Compound & Symmetry & Case & Functional & Remark & Result & experiment \\
\hline
Mg3SeTe2 & P3m1 & - & PET-OMAD-S (machine-learned potential) & - & lowest zone-center optical phonon frequency (negative if imaginary) 30.93 cm-1 & - \\
HfPtS4 & P2/m & +1.2% biaxial strain in the (100) plane & rev-vdW-DF2 & - & E(ε) − E(0) 2.400 meV/atom; ⟨σ∥⟩ (tension positive) 1.669 GPa & - \\
alpha-BeSO4 & - & uniaxial [110] strain of -1% & PBE+D3(BJ) & - & E(ε) − E(0) 0.303 meV/atom; uniaxial stress (+ tensile, − compressive) -0.556 GPa & - \\
Ca & Im-3m & - & GGA-PBEsol & - & D(E) averaged from about 0.2 eV below to about 0.2 eV above EF 1.543 states/eV per atom; orientationally averaged ρλ figure of merit 15.57 10⁻¹⁶ Ω m²; energy relative to fcc 13.95 meV/atom & - \\
TiSeTe & - & sheet & GGA-PBEsol & - & vacuum work function 5.23 eV & - \\
monoclinic SiCl3 & C2/m & [010]–[100] shear strain: +6.75% & rev-vdW-DF2 & - & calculated energy band gap 4.84 eV & - \\
rhombohedral Ca2AsF & R-3m & under an applied pressure of 10 GPa & GGA-PBEsol & - & unit-cell edge length a 4.945 angstrom; mass per unit volume 4.053 g cm⁻³; average of the 14 shortest interatomic distances from the Ca site 3.072 angstrom & - \\
cubic perovskite SrTiO3 & - & Pmmm prior to relaxation & GGA-PBEsol & - & average volume per atom 11.8 Å3/atom & volume = 11.85 Å³/atom (diffraction) \\
monoclinic InGaAlP3 & Cm & uniaxial [010] strain of -4.5% & GW (G₀W₀@PBE) & - & calculated energy band gap 1.78 eV & - \\
trigonal LiBaVF6 & P-31c & - & r²SCAN & - & largest local magnetic moment (spin contribution) 1.850 μ_B & - \\
tetragonal Bi2ScAlO6 & P4/mmm & - & GGA-PBEsol & - & unit-cell edge length a 3.921 angstrom; lattice constant c 7.701 angstrom; mass per unit volume 8.216 g cm⁻³; average nearest-neighbour interatomic distance 2.061 angstrom; shortest Al–neighbor distance in the first coordination shell 1.801 angstrom; longest Al–neighbour distance in the first coordination sphere 1.961 angstrom & - \\
tetragonal ScNbO4 & P-4m2 & under an applied pressure of 2 GPa & GGA-PBE & - & (V − V0)/V0 -1.220 % & - \\
C14 Laves phase TiFe2 & P6_3/mmc & -4.5% (0001) biaxial strain & GGA-PBEsol & - & out-of-plane strain ε⊥ for the (0001) orientation 4.014 % & - \\
orthorhombic PdAuSn8 & C222 & - & revTPSS & doubtful: it includes the strain energy of another functional's geometry & ΔEf -0.25 eV per atom & - \\
hexagonal Hg3Li & P6_3/mmc & - & GGA-PBE & - & average volume per atom 22.4 Å3/atom & - \\
orthorhombic Al2NAs & Pmn2_1 & - & LDA & - & unit-cell edge length a 3.445 angstrom; b 7.371 angstrom; lattice constant c 4.722 angstrom; mass per unit volume 3.958 g cm⁻³; average nearest-neighbour interatomic distance 2.022 angstrom; shortest Al–neighbor distance in the first coordination shell 1.901 angstrom & - \\